First-principles data

Within r2SCAN, Cr$_2$Al$_2$S$_5$ (space group P1) is found to have a heat of formation of -1.1 eV/atom.

Within r²SCAN+U, MnNiBi$_2$O$_6$ (space group R3) is found to have a heat of formation of -1.5 eV/atom.

When CuI (zincblende, F-43m) is measured, the formation enthalpy is -68 kJ/mol, or -0.352 eV/atom. Within vdW-DF-cx, beta-CuI (space group P-3m1) is found to have a heat of formation of -0.1 eV/atom.

W$_3$Ta$_2$Si$_4$ (space group P2$_1$/c) was studied in r2SCAN, where its heat of formation equals -0.2 eV/atom.

Within r²SCAN+rVV10, Sr$_2$PCl (space group R-3m) is found to have a heat of formation of -2.0 eV/atom.

V$_3$KO$_6$ (space group C2/c) was studied in r²SCAN+U, where its heat of formation equals -2.4 eV/atom.

Measurements on TaKO3 (Pm-3m) find a formation enthalpy of -1408 kJ/mol (perovskite, powder, calorimetry). Within HSE06, cubic TaKO$_3$ is found to have a heat of formation of -2.7 eV/atom.

Ra2NiIrO6 (space group Fm-3m) was studied in r2SCAN, where its heat of formation equals -1.8 eV/atom.

WTiC$_2$ (space group R-3m) was studied in r2SCAN, where its heat of formation equals -0.5 eV/atom.

Ti$_2$BiKO$_6$ (space group Pmm2) was studied in r2SCAN, where its heat of formation equals -2.7 eV/atom.

SrTl2 (space group P63/mmc) was studied in PBE, where its heat of formation equals -0.3 eV/atom.

NiCoF6 (space group P21/c) was studied in r²SCAN+U, where its heat of formation equals -2.0 eV/atom.

In the lab, CdCsBr3 (P63/mmc) shows a formation enthalpy of -743 kJ/mol (powder, 298.1 K, solution calorimetry). hexagonal CdCsBr$_3$ was studied in HSEsol, where its heat of formation equals -1.4 eV/atom.

As measured, CaI2 (P-3m1) has a formation enthalpy of -533.5 kJ/mol (single crystal, 298 K). CaI$_2$ (space group P-3m1) was studied in vdW-DF3-opt2, where its heat of formation equals -1.7 eV/atom.

CrFeMn$_2$O$_6$ (space group R3) was studied in r2SCAN, where its heat of formation equals -2.0 eV/atom.

Within PBE, V$_2$CrNaO$_6$ (space group C2/c) is found to have a heat of formation of -2.2 eV/atom.

Within r²SCANh, Hf$_4$La$_2$O$_{11}$ (space group R-3c) is found to have a heat of formation of -3.8 eV/atom.

Os$_4$TaY (space group F-43m) was studied in PBE, where its heat of formation equals -0.1 eV/atom.

Within r2SCAN, LuY2H6 (space group P4/nmm) is found to have a heat of formation of -0.8 eV/atom.

Within r2SCAN, AlPt$_4$Sc (space group I4/mmm) is found to have a heat of formation of -1.1 eV/atom.

Within PBE, B4O5S (space group Cc) is found to have a heat of formation of -2.1 eV/atom.

Within r2SCAN, Ni$_4$LaSi (space group Cmmm) is found to have a heat of formation of -0.5 eV/atom.

Sn$_2$CaCl$_6$ (space group Amm2) was studied in r2SCAN, where its heat of formation equals -1.7 eV/atom.

RhCaLiCl$_6$ (space group R3) was studied in r2SCAN, where its heat of formation equals -1.7 eV/atom.